First-principles data

hexagonal NdAuGe [P6_3mc], holes; r2SCAN + SOC (remark: The undoped crystal's own electrons and holes change the coefficient by 10 μV/K or more up to 10²⁰ per cm³ at 300 K, up to 10²¹ at 600 K and up to 10²¹ at 900 K, and the second set's often at heavier doping and lower temperature too. Those values, of which some even have their sign reversed, hang on the overlap, and on giving electrons and holes the same relaxation time. r2SCAN can close a real gap); Seebeck coefficient at 900 K (doping 1e+18 per cm³) -14 μV/K; Seebeck coefficient at 900 K (doping 1e+19 per cm³) -13 μV/K; Seebeck coefficient at 900 K (doping 1e+20 per cm³) -12 μV/K; Seebeck coefficient at 900 K (doping 1e+21 per cm³) 8 μV/K
SrI2-type EuI2; r2SCAN+rVV10; mean on site force constant (Eu) 57 N/m; mean on site force constant (I) 45 N/m
Ba3Tb2O5Cl2 [I4/mmm], holes; HSE; Seebeck coefficient at 900 K (doping 1e+18 per cm³) 796 μV/K; Seebeck coefficient at 900 K (doping 1e+19 per cm³) 598 μV/K; Seebeck coefficient at 900 K (doping 1e+20 per cm³) 400 μV/K; Seebeck coefficient at 900 K (doping 1e+21 per cm³) 207 μV/K
orthorhombic MgSn2O3 [Pnma], at T = 600 K; r²SCAN; cubic forces at classical thermal displacements percent of harmonic 25; four phonon percent of heat carrying phonons scattering 19; tunnelling percent of conductivity 25
triclinic Y6PdBr10 [P-1]; r2SCAN and r2SCAN+rVV10; electronic permittivity 7.08; ionic permittivity 3.76; refractive index 2.66; birefringence 0.366; reflectance below the gap 0.206; electronic polarisability 83.7 Å³ per formula unit
orthorhombic Tb2Ni2Al [Immm]; r²SCAN; highest phonon frequency 300 cm-1; mean phonon frequency 143 cm-1; Debye temperature of the mean phonon frequency 275 K; widest phonon gap 46 cm-1; zero point energy 26.7 meV/atom; isochoric specific heat at 298 K 0.257 J/(g K)
O3-type NaCrO2; r2SCAN+U; energy above hull 0.0 meV/atom; density 4.37 g/cm³
Ti2GaN MAX phase, at T = 300 K; r²SCAN; frequency below which heat is carried (50%) 89 cm-1; frequency below which heat is carried (90%) 250 cm-1
monoclinic MgBeS2 [Cm]; r²SCAN; highest polar longitudinal frequency 601 cm-1
SrMoSiO5 [C2/c]; r2SCAN+U; formation energy -2.9 eV per atom
B20 PtAl [P213]; PBEsol + SOC; phonon-limited resistivity at 300 K 31 μΩ cm; vs experiment: resistivity = 51 μΩ cm (cubic chiral B20 (FeSi type), single crystal, 300 K, electrical transport)
monoclinic Ca2HfZrN4 [P2/m]; r²SCAN (remark: without LO-TO splitting); highest zone-center phonon 631 cm⁻¹
tetragonal Co2Al3 [I4/mmm]; GGA-PBEsol; plasma energy (carriers by spin, each) 2.2 eV; states at Fermi level (carriers by spin, each) 0.16 per eV per atom; electron phonon coupling lambda (carriers by spin, each) 0.13; transport electron phonon coupling (carriers by spin, each) 0.19
monoclinic Ba3NF3 [P2_1/m]; r²SCAN; rms displacement at 298 K (Ba, a) 0.101 Å; rms displacement at 298 K (Ba, b) 0.104 Å; rms displacement at 298 K (Ba, c) 0.114 Å; rms displacement at 298 K (N, a) 0.118 Å; rms displacement at 298 K (N, b) 0.110 Å; rms displacement at 298 K (N, c) 0.153 Å
monoclinic Hg3ZrS2Cl6 [P2_1/c]; r2SCAN+rVV10; rms displacement at 298 K (S, a) 0.149 Å; rms displacement at 298 K (S, b) 0.133 Å; rms displacement at 298 K (S, c) 0.137 Å; rms displacement at 298 K (Cl, a) 0.163 Å; rms displacement at 298 K (Cl, b) 0.173 Å; rms displacement at 298 K (Cl, c) 0.160 Å
NiPdF6 [R-3], at 600 K; r2SCAN+U; frequency below which heat is carried in 100 nm grains (50%) 78 cm-1; frequency below which heat is carried in 100 nm grains (90%) 179 cm-1